We ran DFT-r2SCAN on Tm4PtGe3 (110) (space group Pmm2) and found that its surface energy γ is 1.11 J/m².

When Na2Mn3O7 (space group P-1) is calculated with DFT-HSE06 (remark: the magnetic order is undecided), the largest local moment is 2.54 μB and the μ_0M_s is 0.00 T.

We ran DFT-r2SCAN on In2TeO6 (11-20) (space group P321) and found that its surface energy γ is 1.34 J/m².

When Hf3Cu3N (space group Fd-3m) is calculated with DFT-r2SCAN, the B_0 is 172 GPa.

We ran DFT-r2SCAN on Nb2MnFe3 (10-12) (space group P63/mmc) and found that its surface energy γ is 2.71 J/m².

We ran DFT-r2SCAN on hP12-WB2 (face: (0 0 1), rich: B) and found that its E_surf of the energetically preferred (001) termination in the B-rich limit is 1.59 J/m² and its work function of the most stable (001) termination in the B-rich limit is 6.43 eV.

We ran DFT-r2SCAN on B2 HfCo and found that its largest local moment is 1.44 μB, its μ_0M_s is 0.36 T, its Fermi-level spin polarization magnitude is 64 % and its energy by which FM order is favored over the best competing order is 35 meV per magnetic atom.

We ran DFT-r2SCAN on CaIrCu (101) (space group Imma) and found that its surface energy γ is 1.18 J/m².

We ran DFT-HSE06 on Cu2CdSiTeSe3 (space group Cm) and found that its theoretical band-gap energy is 1.40 eV.

We ran DFT-r2SCAN on Bi12SiO20 (space group I23) and found that its volume per atom is 15.8 Å³ per atom. As measured, it has a volume of 15.63 Å³/atom (diffraction).

We ran DFT-r2SCAN on Fe3Zn (space group Fm-3m) and found that its B_0 is 162 GPa.

When TiNb2C2 (space group C2/c) is calculated with r2SCAN+rVV10, the theoretical density is 6.69 g/cm³, the E_compound − E_competing phases is 56 meV/atom, the cohesion energy is 7.49 eV per atom and the total DOS at the Fermi energy is 0.66 per eV per atom.

We ran DFT-r2SCAN on ScAgIn (space group P-62m) and found that its volume per atom is 21.3 Å³ per atom.

We ran r2SCAN+rVV10 on La2GaTe (space group Cmcm) and found that its theoretical density is 6.35 g/cm³, its E_compound − E_competing phases is 36 meV/atom, its cohesion energy is 4.75 eV per atom and its total DOS at the Fermi energy is 0.34 per eV per atom.

We ran r2SCAN+rVV10 on TaV2 (space group P63/mmc) (without spin polarization) and found that its theoretical density is 10.58 g/cm³, its cohesion energy is 6.21 eV per atom and its total DOS at the Fermi energy is 0.741 per eV per atom.

When the (010) surface of TaAsO4 (space group Pnna) is calculated with DFT-r2SCAN, the surface energy γ is 0.01 J/m².

When LiMg6ScO8 (space group P4/mmm) is calculated with DFT-r2SCAN, the B_0 is 164 GPa.

When LiNiNbO4 (001) (space group P4322) is calculated with DFT-r2SCAN, the surface energy γ is 0.99 J/m².

When TmRhZn (space group Pnma) is calculated with DFT-r2SCAN, the theoretical density is 10.40 g/cm³, the E_compound − E_competing phases is -14 meV/atom and the total DOS at the Fermi energy is 0.43 per eV per atom.

When Ho5CoBi2 (space group Pnma) is calculated with r2SCAN+rVV10, the E_f is -0.65 eV per atom.

When HoTiGe (space group P4/nmm) is calculated with DFT-r2SCAN, the volume per atom is 20.7 Å³ per atom. When it is measured, the volume is 20.30 Å³/atom (diffraction).

We ran the study of doping limits (r2SCAN, against HSE06's band edges) on ordered PbZr0.4Ti0.6O3 (space group Cmm2) and found that its p-type pinning energy relative to the VBM is 0.54 eV and its depth of the n-type pinning level below the bottom of the conduction band is 1.00 eV.

When beta-FeB (210) is calculated with DFT-r2SCAN, the work function Φ is 5.03 eV. In experiments on FeB (Pnma), the work function is 3.6 eV.

We ran r2SCAN+U on InV2O5 (space group Cmcm) (remark: the magnetic order is undecided) and found that its total magnetic moment per atom is 0.38 μB/atom.